DFT results

LaCOB (Ca4LaO(BO3)3) (Cm) by RPBE -> V/N 14 Å³ per atom [experiment: volume 13.01 Å³/atom (diffraction)]
L12 ZrRh3 by rev-vdW-DF2 -> c33 336 GPa, c44 150 GPa, c66 150 GPa
chalcostibite copper antimony disulphide (Pnma) by OFR2 -> V/N 20 Å³ per atom [experiment: volume 20.69 Å³/atom (diffraction)]
cubic vanadium mononitride by SCAN (remark: in its own antiferromagnetic order) -> net spin moment 0.0 μB/atom
NaBa4Sb3O12 (Im-3m) by r2SCANh -> E_form -2.4 eV/atom
chalcopyrite copper aluminum sulfide (I-42d) by r2SCAN+D4 -> V/N 18 Å³ per atom [experiment: volume 18.38 Å³/atom (diffraction)]
samarium orthophosphate (SmPO4) (P21/c) by HSEsol -> static dielectric constant 11 [experiment: static permittivity 11.1 (ceramic, at microwave frequency)]
cadmium orthostannate (Cd2SnO4) (Pbam) by optB88-vdW -> V/N 13 Å³ per atom [experiment: volume 12.51 Å³/atom (diffraction)]